Crystal	Space group	Case	Theory	Remark	Result	experimental value
Zr2IrNi	#38	-	PET-OMat-S (machine-learned potential)	-	lowest optical phonon at the zone centre (negative if imaginary) 114.3 cm⁻¹	-
Yb2Co3NiSi4	#21	-	GGA-PBEsol	doubtful	density of states within about 0.2 eV of the Fermi level 1.178 states/eV per atom	-
CrMoN2	#123	under an applied pressure of 3 GPa	PBEsol+SOC	-	net moment 0.46 μB per atom	-
VAg3	#139	-	MACE-MPA-0 (machine-learned potential)	not the ground state	bulk modulus 86 GPa	-
CuHg2AlTe4	#31	-	r²SCAN	-	energy of formation -0.30 eV per atom	-
NiCr2SnO6	#146	(11-20) in-plane biaxial strain of +1.5%	HSE06	-	net moment 0.40 μB per atom	-
LiGe2	#166	-	PET-OMat-S (machine-learned potential)	-	bulk modulus 29 GPa	-
Lu2CCl2	#166	under an applied pressure of 1 GPa	r²SCAN+D4	-	hole mass (harmonic mean over directions) 0.977 m_e	-
Ni2CuIn	#123	-	SCAN+rVV10	-	density of states within about 0.2 eV of the Fermi level 0.337 states/eV per atom	-
CuV3O8	#12	-	SevenNet-l3i5 (machine-learned potential)	-	volume 12.9 Å³ per atom	-
Pb3Sn2ZnS6	C2/m	-	PET-OMAD-S (machine-learned potential)	-	bulk modulus 48 GPa	-
C17H22B10	#2	under an applied pressure of 1 GPa	HSE06+D3	-	volume 8.5 Å³ per atom	C17H22B10 (P-1) at ambient pressure: volume = 9.63 Å³/atom (293 K, diffraction)
ZrMoWN3	#44	-	PET-OMat-S (machine-learned potential)	-	lowest optical phonon at the zone centre (negative if imaginary) -306.8 cm⁻¹	-
V3Co7	#12	-	r²SCAN	-	calculated band gap 0.00 eV	-
YRh2B2C	#139	under an applied pressure of 10 GPa	HSE06	-	calculated band gap 0.00 eV	-
HfTi3Bi2P2	P3m1	-	PET-MAD-S 1.6 (machine-learned potential)	-	lowest optical phonon at the zone centre (negative if imaginary) 72.99 cm⁻¹	-
Hf2NiCu3AlGa	#156	under an applied pressure of 2.5 GPa	r²SCAN	-	volume 14.4 Å³ per atom	-
V3Mn4Ga	#47	-	r²SCAN	doubtful	density of states within about 0.2 eV of the Fermi level 0.444 states/eV per atom; spin polarisation near the Fermi level 24.96 %; largest spin moment on one atom 3.050 μB; orbital moment of the most magnetic element 0.010 μB	-
LiNbS2	P-6m2	-	r²SCAN	-	hole mass (harmonic mean over directions) 0.651 m_e; elastic constant C11 195.2 GPa; elastic constant C12 49.26 GPa; elastic constant C13 29.90 GPa; elastic constant C33 172.7 GPa	-
Ag3Cu3P2S8	#1	-	HSE06	-	calculated smallest direct gap 2.615 eV	Ag1.5Cu1.5PS4 (alloy, Pmn21): band gap = 2.37 eV (diffuse reflectance)
Ti2N2O	#164	-	HSE06	without LO-TO splitting	top optical phonon 693 cm⁻¹	-
ordered K0.25Li0.75TaO3	#204	-	GGA-PBEsol	doubtful	hole mass (harmonic mean over directions) 2.230 m_e	-
MgZn3Po4	P-43m	-	LAK	-	mean electron mass 0.02 electron masses	-
ScTaPt4Ga2	#187	-	N12	doubtful: it includes the strain energy of another functional's geometry	energy of formation -0.79 eV per atom	-
Cs2LiRhF6	#164	ε_[11-20] = +2%, uniaxial	EV93	doubtful	mean electron mass 7.42 electron masses	-
Mg2ZnAs2	#72	ε_[001] = -1.5%, uniaxial	revPBE0	-	calculated smallest direct gap 1.189 eV	-
ordered Mg0.25Hg0.5Zn0.25Te	#25	-	optB88-vdW	-	volume 34.4 Å³ per atom	-
BaLa2PdO5	#127	-	rSCAN	-	reflectance at 589 nm 17.45 %; refractive index at 589 nm 2.435; extinction coefficient at 589 nm 0.000; refractive index at 193 nm 1.933; extinction coefficient at 193 nm 1.030	-
Pu2Pt2Ga	#127	-	r²SCAN	not the ground state	energy of formation -0.95 eV per atom	-
MgIn2O4	#64	-	mBJ	-	calculated band gap 2.60 eV	-
NiAg2CuIn2	#156	(0001) in-plane biaxial strain of -3%	GGA-PBEsol	-	volume 15.6 Å³ per atom	-
Pd2AuTl	#131	under an applied pressure of 2 GPa	GGA-PBEsol	-	density of states within about 0.4 eV of the Fermi level 0.358 states/eV per atom	-